Calculated properties

r2SCAN predicts that α-lead dioxide (#60) has a volume of 13.7 Å³/atom. In experiments on it, the volume is 13.49 Å³/atom (diffraction).
r2SCAN+U and HSE06 gives Bi2CuMnO6 (#5) an ε_s of 39.4.